Calculated properties

SrSi6N8 (Imm2) was studied in HSE06@PBE, where its computed bandgap energy equals 4.52 eV. Experimentally, it has a band gap of 3.6 eV (powder, diffuse reflectance edge).
Within vdW-DF-cx, modified-fluorite ruthenium oxide is found to have a computed bandgap energy of 0.00 eV. When RuO2 (P42/mnm) is measured, the band gap is 0 eV (a metal, no gap).
Within HSE06, GeSiN2O (Cm) (under biaxial strain of -2.25% in the (100) plane) is found to have a computed bandgap energy of 5.54 eV.
the sodium lithium silver fluoride Na2LiAg2F5 (Imm2) was studied in rev-vdW-DF2, where its computed bandgap energy equals 0.81 eV.
Within PBEsol, silver orthothioarsenite (R3c) (uniaxial strain ε = +1.5% along [0001]) is found to have a computed bandgap energy of 0.80 eV. In the lab, unstrained Ag3AsS3 (R3c) shows a band gap of 2.0 eV (approximate).
Within revTPSS, ordered HgS0.5Se0.5 (Cm) is found to have a computed bandgap energy of 0.00 eV.
Within WC, the Ni-Cu-Sn compound Ni3Cu3Sn2 (R3m) is found to have a computed bandgap energy of 0.00 eV.
Within HSE06@PBE, ordered Mg0.5Zn0.5O (P-4m2) (under biaxial strain of +1.2% in the (001) plane) is found to have a computed bandgap energy of 3.60 eV. Experimentally, Mg0.5Zn0.5O (alloy) has a band gap of 4.5 eV (film, metastable solid solution).